Simulation summary

Formula  Case  Theory  Result  measured
(001) tetragonal SnF2 surface  12.4 Å film  DFT (PBEsol)  mean nearest-neighbour (NN) spacing 2.089 Å; film thickness (nucleus to nucleus) 11.69 Å; closest atom–atom distance 2.084 Å  -
α-HgI2  -  r²SCAN+D3(BJ)  calculated minimum direct band gap 1.485 eV  band gap 2.13 eV